First-principles data

1. CsCl-type TlBr: DFT (LDA) volume per atom 28.4 Å³ per atom [measured: volume = 31.52 Å³/atom (diffraction)]